Computed values

trigonal CsRbLiRhBr6 (space group P3m1) by DFT-HSE06 -> theoretical smallest direct gap 2.875 eV
Zn2STe (space group P-4m2), -1.6% uniaxial strain along [001] by DFT-HSE06 -> theoretical smallest direct gap 1.957 eV
orthorhombic strontium aluminum oxide (SrAl2O4) (space group Pnma) by WC -> theoretical smallest direct gap 4.451 eV [experiment: SrAl2O4 (P21): band gap 6.5 eV]
LaPbSbO6 (space group P312), +2% biaxial strain in the (11-20) plane, other dimensions held by DFT-HSE06 -> theoretical smallest direct gap 3.571 eV
orthorhombic H5NBr2 (space group Imm2), P = 4 GPa by mBEEF -> theoretical smallest direct gap 5.695 eV
tetragonal Zn2SiO4 (space group I-42m), P = 3 GPa by TM -> theoretical smallest direct gap 3.231 eV [experiment: Zn2SiO4 (willemite, R-3) at ambient pressure: band gap 5.4 eV]
trigonal Ir4S3OCl4 (space group P3m1) by BEEF-vdW (remark: doubtful: it relaxed to a cell whose proportions differ from the given one's by over 8%) -> theoretical smallest direct gap 1.375 eV
trigonal HfSi4C5 (space group P3m1) by DFT-PBEsol -> theoretical smallest direct gap 1.326 eV